First-principles data

Crystal, Space group, Case, Method, Result, measured
RhAuCu₄, #216, "neutral Cu-site vacancy (V_Cu), 24-site supercell", DFT-r2SCAN, average displacement of first-nearest-neighbor atoms away from the defect site -0.142 Å; largest atomic shift in the host crystal 0.178 Å, -
CrHfAs₂, #164, -, PBEsol+DMFT, largest paramagnetic-state d-shell local moment at long times 3.264 μ_B; instantaneous d-shell moment (maximum over sites) 3.520 μ_B, -
Li₂CaAg₂P₂, #166, -, DFT-PBEsol, E_form -0.65 eV per atom, -
mercury selenide (HgSe), #31, -, DFT-PBEsol, average volume per atom 26.7 Å^3/atom, HgSe (F-43m): volume 28.07 Å³/atom (diffraction)